{"formula": "FeB-type hafnium monosilicide", "case": "neutral vacant Hf site (Va_{Hf}), 32 atoms per supercell", "xc": "PBE", "mean density of states in a window of roughly ±0.4 eV centred on E_F [states/eV per atom]": 0.367}
{"formula": "Zn3MgO4", "sg": "No. 6", "xc": "r2SCAN", "mean Zn–neighbor distance (4 nearest neighbors) [Å]": 1.978}
{"formula": "3C-silicon carbide", "case": "(110) surface, film thickness: 9.2 Å, termination: H", "xc": "rVV10", "EA [eV]": 3.07}
{"formula": "B1 table salt", "xc": "CHGNet 0.3.0 (machine-learned potential)", "mean atomic volume [A^3/atom]": 23.1, "experiment": "volume 22.43 Å³/atom (diffraction)"}
{"formula": "rock-salt lanthanum monoselenide", "case": "neutral vacant La site (Va_{La}), 32-atom supercell, Se-rich conditions", "xc": "PET-OMat-S (machine-learned potential)", "E_f [eV]": -2.08}
{"formula": "TiNiCl6", "sg": "No. 146", "xc": "LDA", "largest single-site spin moment (m_max) [μ_B]": 1.373}
{"formula": "MoTiC", "sg": "No. 156", "case": "(11-20) surface, t_film = 7.5 Å", "xc": "PBE", "mean density of states in a window of roughly ±0.2 eV centred on E_F [states/eV per atom]": 0.796}
{"formula": "In4Sb3P", "sg": "No. 215", "xc": "PET-OMAD-S (machine-learned potential)", "E_form [eV atom⁻¹]": -0.08}
{"formula": "NiCo2Si6", "sg": "No. 139", "case": "(100) surface, t_film = 7.5 Å", "xc": "PBEsol", "surface energy per unit area [J/m2]": 1.88}
{"formula": "Ti3Se4Te2", "sg": "No. 164", "case": "As substituting for Te (As_{Te}), site fraction 1/8", "xc": "PBE+D3(BJ)", "ΔE_sub [eV]": 0.64}
{"formula": "Hf2TaC3", "sg": "I4/mmm", "case": "neutral Hf vacancy, 30-atom cell", "xc": "PBE", "average displacement of first-nearest-neighbor atoms away from the defect site [Å]": 0.071, "largest atomic shift in the host crystal [Å]": 0.118}
{"formula": "GeSi3", "sg": "R3m", "case": "(11-20) surface, 5.8 Å film, hydrogen-capped", "xc": "HSE06@PBE", "EA [eV]": 3.03}
{"formula": "SnCSi4", "sg": "Cm", "xc": "LDA", "mean density of states in a window of roughly ±0.4 eV centred on E_F [states/eV per atom]": 0.161}
{"formula": "GeTi2SnO8", "sg": "No. 160", "xc": "MS2", "remark": "doubtful: it includes the strain energy of another functional's geometry", "E_form [eV atom⁻¹]": -2.20}
{"formula": "hafnium nitride iodide", "sg": "No. 166", "case": "free-standing 2D crystal, 1L", "xc": "PBE+D3(BJ)", "ionisation energy [eV]": 4.97}
{"formula": "Hf2Nb4B5", "sg": "C2", "xc": "PBE", "mean B–neighbor distance (6 nearest neighbors) [Å]": 2.321}
{"formula": "V2S2SeTe", "sg": "No. 156", "xc": "r2SCAN+rVV10", "mean density of states in a window of roughly ±0.4 eV centred on E_F [states/eV per atom]": 0.339, "spin polarization near the Fermi level [%]": -34.24, "largest single-site spin moment (m_max) [μ_B]": 0.991}
{"formula": "Si2CGe", "sg": "No. 156", "case": "As substituting for Ge (As_{Ge}), site fraction 1/9", "xc": "r2SCAN", "ΔE_sub [eV]": 0.04}
{"formula": "Ge3Si5", "sg": "Cm", "xc": "PBE", "unit cell dimension a [Å]": 9.614, "b lattice parameter [Å]": 3.931, "c lattice constant [Å]": 9.667, "volumetric mass density [g/cm3]": 3.258, "mean nearest-neighbor separation [Å]": 2.396, "cell angle beta (conventional cell) [°]": 90.01}
{"formula": "Cd3ZnAs8", "sg": "No. 21", "xc": "PET-OMat-S (machine-learned potential)", "transverse elastic wave velocity in the polycrystal [km s⁻¹]": 1.838, "θ_D^el [K]": 207.1}
{"formula": "Ti2Zr3Si3", "sg": "No. 193", "case": "neutral Si self-interstitial (Si_{i}), 32-atom supercell, referenced to the pure elements", "xc": "SevenNet-l3i5 (machine-learned potential)", "E_f [eV]": 0.36}
{"formula": "AlGa2InO6", "sg": "No. 8", "xc": "LAK", "remark": "doubtful: it includes the strain energy of another functional's geometry", "E_form [eV atom⁻¹]": -2.41}
{"formula": "fcc calcium", "sg": "No. 225", "case": "(110) surface, t_film = 9.8 Å", "xc": "PBE+D3(BJ)", "surface energy per unit area [J/m2]": 0.67}
{"formula": "ZnCdTe2", "sg": "No. 31", "xc": "PBE0@PBE", "computed min. direct gap [eV]": 2.348}
{"formula": "α-diplatinum silicide", "case": "neutral Pt-on-Si antisite defect (Pt_{Si}), 24-atom supercell, Si-rich conditions", "xc": "PBE", "remark": "doubtful: it includes the strain energy of another functional's geometry", "E_f [eV]": 5.08}
{"formula": "PtTe", "sg": "No. 166", "case": "neutral Te self-interstitial (Te_{i}), 28-atom supercell, Pt-rich conditions", "xc": "rev-vdW-DF2", "E_f [eV]": 2.26}
{"formula": "hcp germanium", "sg": "No. 194", "case": "(0001) surface, t_film = 10.0 Å", "xc": "PET-OMat-S (machine-learned potential)", "surface energy per unit area [J/m2]": 0.31, "experiment": "Ge (Fd-3m): surface energy 1.06 J/m² ({111} implied)"}
{"formula": "Zn5Se2Te3", "sg": "No. 160", "case": "(11-20) surface, t_film = 6.3 Å", "xc": "PBEsol", "mean nearest-neighbor separation [Å]": 2.493, "geometric slab thickness excluding atomic radii [Å]": 4.740, "minimum interatomic distance [Å]": 2.379}
{"formula": "CeB2C2", "sg": "No. 127", "xc": "PBEsol", "computed electronic band gap [eV]": 0.00}
{"formula": "SnPbSeTe", "sg": "No. 160", "case": "(11-20) surface, t_film = 8.8 Å", "xc": "HSE06@PBE", "EA [eV]": 3.63}
{"formula": "Sn4PbSeTe4", "sg": "No. 107", "case": "(110) surface, t_film = 6.4 Å", "xc": "PBE", "ionisation energy [eV]": 4.12}
{"formula": "strontium hexaboride", "sg": "No. 221", "case": "(110) surface, t_film = 11.9 Å", "xc": "PBE", "remark": "doubtful: the cell isn't fully relaxed", "surface energy per unit area [J/m2]": 2.86}